DFT results

Within HSE06+D3, C₇H₈N₄S [P2₁] (at 2 gigapascals) is found to have a theoretical direct band gap of 3.660 eV and a m_h* (harmonic average over directions) of 2.233 mₑ.
In₃P₂Sb [P31m] was studied in HSE06, where its theoretical direct band gap equals 0.427 eV.
wolframite-type InVO4 [P2/c] was studied in optB88-vdW, where its theoretical direct band gap equals 1.690 eV.
zircon-type scandium orthophosphate [I4₁/amd] (uniaxial strain ∥ [100]: +2.4%) was studied in HSE06, where its theoretical direct band gap equals 6.905 eV.
Within rSCAN, In₂Sc₂P₃F₃ [C2] is found to have a theoretical direct band gap of 0.892 eV.
Within HSE06@PBE, CdAlGaS2Te2 [C2] is found to have a theoretical direct band gap of 1.971 eV.
Measurements on unstrained Bi2O3 (β, tetragonal, P-421c) find a band gap of 2.58 eV. ε-bismuth trioxide (uniaxial strain ∥ [100]: +2%) was studied in GW (G0W0@r2SCAN), where its theoretical direct band gap equals 3.247 eV and its median energy of optical transitions equals 7.070 eV.
Within TASK, PbCaK₂Br₆ [Fm-3m] is found to have a theoretical direct band gap of 5.365 eV.
SrLi₂GeSe₄ [I-42m] was studied in HSE06, where its theoretical direct band gap equals 2.268 eV.
GaAs₅Se₆Te₃ [P3m1] ((0001) biaxial strain, ε = +3%) was studied in GW (G0W0@HSE06) (remark: doubtful: the result may have an error that comes from the set-up or the analysis), where its theoretical direct band gap equals 0.646 eV.
GaInSTe [Ima2] (at 1.5 gigapascals) was studied in HSE06, where its theoretical direct band gap equals 0.700 eV.
In experiments on YTaO4 (C2/c), the band gap is 5.0 eV (transmittance). yttrium orthotantalate [Cmc2₁] was studied in PBEsol, where its theoretical direct band gap equals 3.796 eV.
Experiment gives ZnTe (F-43m) a band gap of 2.26 eV (bulk). Within PBEsol, ZnTe [P63mc] is found to have a theoretical direct band gap of 1.297 eV.
TaLaBa₂O₆ [C2/m] (uniaxial strain ∥ [100]: -0.5%) was studied in WC, where its theoretical direct band gap equals 3.629 eV.
SnHf₄S₇Se₃ [P3m1] was studied in HSE06+D3(BJ), where its theoretical direct band gap equals 2.082 eV.
Within HSE06, AuLiH₂S₂ [Pm] (at 6 gigapascals) is found to have a theoretical direct band gap of 1.969 eV.